Calculated properties

With optB88-vdW, we obtain for a neutral Al vacancy defect (next to 9 Al and 5 Ru) in Ru2Al3 intermetallic (I4/mmm, tetragonal) (25-atom simulation cell, Al-rich chemical potentials) (remark: doubtful: it includes the strain energy of another functional's geometry) a formation energy of 2.6 eV. With r2SCAN meta-GGA, we obtain for In substituting for Sn (site 2 of 4) in Sn2Ge2C (Cm) (25% In) a density of states within about 0.4 eV of the Fermi level of 0.116 states/eV per atom. Calculations on Ti4S4TeSe3 (P3m1) with PBE+D3(BJ) yield a density of states within about 0.4 eV of the Fermi level of 0.329 states/eV per atom. Calculations on a (110) film of SrTe (about 9 Å thick) with DFT (PBE) yield an electron affinity of 2.5 eV. Calculations on the (110) facet of TiVMnFe intermetallic (P4mm, tetragonal) (thickness t = 6.1 Å) with DFT (PBEsol) (remark: doubtful) yield a work function of 4.7 eV. Calculations on O incorporated on the H sublattice in fcc ScH2 (6.25% O-doped) with DFT-LDA yield a density of states within about 0.4 eV of the Fermi level of 0.254 states/eV per atom. Calculations on the (100) facet of NaMnP (sodium manganese phosphide) (P4/nmm, tetragonal) (thickness t = 5.6 Å) with DFT (PBEsol) yield a mean distance to the nearest neighbour of 2.485 Å, a distance between the film's outermost nuclei of 4.122 Å and a shortest distance between two atoms of 2.227 Å. Calculations on the (001) facet of AuCuSn2 intermetallic (Pnnm, orthorhombic) (thickness t = 8.6 Å) with DFT-LDA yield a work function of 4.6 eV. Calculations on CaCdSn2O6 (calcium cadmium tin oxide) (R3, rhombohedral) with SevenNet-0 (machine-learned potential) yield a bulk modulus of 128 GPa. With DFT (PBEsol), we obtain for SrCuP (strontium copper phosphide) (P6_3/mmc, hexagonal) a lattice constant a of 4.058 Å and a lattice constant c of 8.431 Å. Measurements on it find a = 4.146, c = 8.376 Å (X-ray diffraction). Calculations on a freestanding sheet of Al1 Ga5 S3 Se3 with DFT (PBE) (remark: doubtful) yield an ionization potential of 5.5 eV. Calculations on P incorporated on the C sublattice in Zr2CS MAX phase (P6_3/mmc, hexagonal) (sublattice concentration 1/8) with DFT (PBE) (remark: doubtful: it includes the strain energy of another functional's geometry) yield a substitution energy of 0.3 eV. With DFT (PBE), we obtain for a neutral Al vacancy defect (site 1 of 2) in ordered In0.6Al0.4P (Cm, monoclinic) (30-atom supercell, referenced to the pure elements) a formation energy of 4.7 eV. Calculations on P substituting for Se (3-fold site) in rhombohedral Bi2Se3 (R-3m) (4.76% P) with PBE+D3(BJ) (remark: doubtful: the moment doesn't fit the electron count, so bands are partly filled on this k-mesh) yield a theoretical gap between filled and empty levels of 0.000 eV. With MACE-MPA-0 (machine-learned potential), we obtain for LaYTaNbO8 (C2) a volume of 13 Å³ per atom. With PBE+D3, we obtain for InAlO3 (indium aluminum oxide) (R3c, rhombohedral) (remark: doubtful: it includes the strain energy of another functional's geometry) a formation energy of -2.3 eV per atom.